Simulation summary

crystal & symmetry & case & method & result & measured \\
\hline
Sr₃Pd₄As₄ & Pmmm & - & r2SCAN & theoretical bandgap energy 0.00 eV & - \\
chromium diboride (CrB₂) & Immm & no spin & r2SCAN & atomic volume 7.4 Å³ per atom & CrB2 (P6/mmm): volume 7.82 Å³/atom (diffraction) \\
SrSnS₃(112) surface & Pnma & - & r²SCAN+rVV10 & surface energy per unit area 0.66 J m-2 & - \\
HfMoSb₄ & Cm & - & r²SCAN+rVV10 & formation energy per atom -0.26 eV atom⁻¹ & - \\
Ti3Nb2Ge3 & P63/mcm & - & r2SCAN & bulk modulus B_0 149 GPa & - \\
Ba7TiTa8O16N8 & Pm & - & r2SCAN & bulk modulus B_0 114 GPa & - \\
HfW₁₇Se₃₆ & P-6m2 & - & HSE06+D3 & formation energy per atom -0.65 eV atom⁻¹ & - \\
La₅Mo₂O₁₂ & C2 & - & r²SCAN+U & formation energy per atom -3.28 eV atom⁻¹ & - \\
Ag₃SbSe₂S₂ & C2 & - & r²SCAN+rVV10 & magnetization M 0.00 Bohr magnetons per atom & - \\
Y₂CdS₄ thiospinel & - & - & r2SCAN & shear elastic modulus 24 GPa; Young's modulus 65 GPa & - \\
Zr2O & P312 & (0001) surface & r2SCAN & adsorption energy E_ads of O at the r2SCAN level -3.76 eV & - \\
stannite Cu₂HgSiTe₄(001) surface & - & - & r²SCAN+rVV10 & ionization potential 4.77 eV & - \\